## strontium titanium ruthenium oxide (Sr2TiRuO6) (No. 87), -0.8% isotropic strain within the (001) plane
DFT (PBEsol) results
lattice constant a: 5.458 Å
lattice constant c: 7.834 Å
density: 5.980 g/cm³
mean distance to the nearest neighbour: 2.077 Å
strain normal to the (001) plane: 0.601 %

## wurtzite aluminium nitride (No. 186), -1.6% isotropic strain within the (0001) plane
DFT-LDA results
lattice constant a: 3.045 Å
lattice constant c: 5.001 Å
density: 3.390 g/cm³
mean distance to the nearest neighbour: 1.862 Å
shortest distance from Al to its first shell of neighbours: 1.862 Å
longest distance from Al to its first shell of neighbours: 1.886 Å
experimental value: unstrained AlN (point group 6mm, P63mc): density 3.26 g/cm³; unstrained AlN (wurtzite, P63mc): a = 3.111, c = 4.978 Å (bulk macrocrystals)

## TiPt3Si3Ge (Pm), -1% uniaxial strain along [010]
MACE-MPA-0 (machine-learned potential) results
volume: 15.6 Å³/atom

## AlBN2 (No. 25), under 4 GPa
r2SCAN+D3(BJ) results
longest distance from N to its first shell of neighbours: 1.732 Å
change in volume: -8.862 %

## Ge2SSe, sheet, +2% biaxial strain in its plane
r2SCAN+rVV10 results
ionization energy: 4.78 eV

## iron nickel hafnium oxide (FeNiHf2O6) (No. 146), +1.5% isotropic strain within the (0001) plane
DFT (PBEsol) results
remark: doubtful
energy relative to the unstrained cell: 11.64 meV/atom

## sodium palladium carbide (Na2PdC2) (No. 164), +2% isotropic strain within the (0001) plane
DFT (PBEsol) results
mean electron mass: 0.21 m_e

## V2RuFe intermetallic (No. 123)
DFT (PBEsol) results
lattice constant a: 2.931 Å
lattice constant c: 5.788 Å
density: 8.645 g/cm³
mean distance to the nearest neighbour: 2.505 Å

## WMoIrPt intermetallic (No. 25), uniaxial strain ε = -1% along [001]
r2SCAN meta-GGA results
volume: 14.9 Å³/atom

## cubic diamond (carbon)
r2SCAN meta-GGA results
mean electron mass: 0.38 m_e
experimental value: electron mass 0.386 m_e (diamond, single crystal, conductivity, time-resolved cyclotron resonance)

## VNiZn intermetallic (No. 44)
PET-OMat-S (machine-learned potential) results
volume: 12.5 Å³/atom

## chalcopyrite AgInS2 (I-42d), -2% biaxial strain in the (110) plane
DFT (PBEsol) results
volume: 23.4 Å³/atom
experimental value: unstrained AgInS2 (I-42d): volume 24.16 Å³/atom (diffraction)

## WSSe (No. 164), +3% isotropic strain within the (0001) plane
GFN1-xTB (tight binding) results
energy relative to the unstrained cell: 20.76 meV/atom
mean in-plane stress, positive in tension: 5.903 GPa

## hafnium titanium nitride (HfTi4N5) (No. 166), -1% isotropic strain within the (0001) plane
PET-OMAD-S (machine-learned potential) results
energy relative to the unstrained cell: 2.617 meV/atom
mean in-plane stress, positive in tension: -4.423 GPa

## GaB2N2As (Cm), +1.2% biaxial strain in the (001) plane
DFT-LDA results
volume: 10.0 Å³/atom

## lanthanum yttrium aluminum oxide (LaYAl2O6) (No. 121)
r2SCAN+D3(BJ) results
remark: doubtful
hole mass (harmonic mean over directions): 1.120 m_e

## anti-Ruddlesden-Popper Ca4Sb2O (No. 139), at the lattice parameters of Ca4Bi2O
DFT (PBEsol) results
mean distance to the nearest neighbour: 2.694 Å
mean distance from the Sb site to its 9 nearest neighbours: 3.296 Å

## LaLuAl2O6 (I-42m), +2% biaxial strain in the (001) plane
mBJ results
remark: doubtful
hole mass (harmonic mean over directions): 3.008 m_e

## indium gallium telluride (InGaTe2), 2D form
PET-MAD-S 1.6+D3(BJ) (machine-learned potential) results
lowest optical phonon at the zone centre (negative if imaginary): 36.69 cm⁻¹

## CaIrO3 (Cmcm), +1% biaxial strain in the (001) plane, other dimensions held
RPBE results
density of states within about 0.2 eV of the Fermi level: 0.595 states/eV per atom
spin polarisation near the Fermi level: -9.32 %
largest spin moment on one atom: 0.309 μB

## barium zirconium titanium oxide (Ba2ZrTiO6) (No. 99)
DFT (PBEsol) results
volume: 13.6 Å³/atom

## cubic PbTiO3 (Pm-3m), started as Pmmm
DFT-LDA results
lowest optical phonon at the zone centre (negative if imaginary): -138.6 cm⁻¹
mean electronic relative permittivity: 8.579
experimental value: PbTiO3 (P4mm): electronic permittivity 6.25

## rutile MoO2 (P42/mnm)
DFT (PBEsol) results
density: 6.315 g/cm³
mean distance to the nearest neighbour: 1.991 Å
lattice constant a: 4.618 Å
lattice constant c: 3.156 Å
mean distance from the Mo site to its 6 nearest neighbours: 2.016 Å
experimental value: a = 4.847, c = 2.814 Å (diffraction); MoO2 (P21/c): density 6470 kg/m³, or 6.47 g/cm³ (298 K)

## La3Sn4 intermetallic (No. 63), uniaxial strain ε = -1.5% along [010]
PBE+D3(BJ) results
density of states within about 0.4 eV of the Fermi level: 0.502 states/eV per atom